First-principles data

formula & symmetry & system & functional & mean atomic volume [Å^3/atom] & experimental value \\
\hline
tetragonal lead yttrium zirconium oxide PbY$_{2}$ZrO$_{6}$ & I$\bar{4}$2m, tetragonal & - & SevenNet-l3i5 (machine-learned potential) & 15.1 & - \\
rock-salt lead(II) telluride & Fm$\bar{3}$m, cubic & - & optB88-vdW & 35.2 & volume = 29.18 Å³/atom (diffraction) \\
trigonal Pb$_{3}$HfZrTiO$_{9}$ & P3m1, trigonal & +1% biaxial strain in the (0001) plane & revPBE & 14.5 & - \\
Pb6SSe5 & C2/m & - & DFT-PBE & 29.5 & - \\